PBE run on BrMnN (Cmmm, #65), pressurized to 6 GPa finished: magnetic moment = 0.89 μB/atom
GW (G0W0 from LDA) run on CuLiO (Cmme, #67) finished: computed min. direct gap = 2.438 eV
vdW-DF run on BiLi (P4/mmm, #123) finished: computed Eg = 0.00 eV [experimental value: band gap = 0 eV (a metal, no gap)]
PET-OMat-S+D3(BJ) (machine-learned potential) run on 1T-Se₂Sn, uniaxial strain ε = +0.75% along [112̄0] finished: volume per atom = 25.7 A^3/atom [experimental value: unstrained Se2Sn (P-3m1): volume = 25.64 Å³/atom (diffraction)]
PBE run on NbTaN2 (P-6m2) finished: density of states within about 0.4 eV of the Fermi energy = 0.190 states/eV per atom
WC run on BaSn2PAs (P4mm), at 6 GPa (remark: doubtful) finished: density of states within about 0.2 eV of the Fermi energy = 0.395 states/eV per atom
rev-vdW-DF2 run on HfNbN2 (P4/mmm) finished: density of states within about 0.2 eV of the Fermi energy = 0.441 states/eV per atom, average electron speed at the Fermi level = 8.359 10⁵ m/s
PBE run on HfPtSSe₃, freestanding sheet finished: CBM effective mass = 0.51 m0
HSE06@PBE run on Na₂NbO₆Ta (Cm, #8) finished: computed min. direct gap = 4.312 eV
PET-OMat-S (machine-learned potential) run on filled skutterudite Co₄NaSb₁₂ finished: softest optical mode frequency at q = 0 (negative if unstable) = 69.36 1/cm
LDA run on 3C-CSi, uniaxial strain ∥ [001]: -1.5%, transverse dimensions constant finished: hole effective mass mh* harmonically averaged over directions = 0.506 m0 [experimental value: unstrained CSi (3C, F-43m): hole mass = 0.45 m_e]
PBE run on CoNi₂PtSi₄ (P2₁/m, #11), ε_biax = -0.8% in the (001) plane finished: cell parameter a = 5.200 Å, lattice parameter b = 3.354 Å, c = 11.74 Å, theoretical density = 7.845 g cm⁻³, average distance from each atom to its closest neighbor = 2.310 Å, shortest Co–neighbor distance in the first coordination shell = 2.296 Å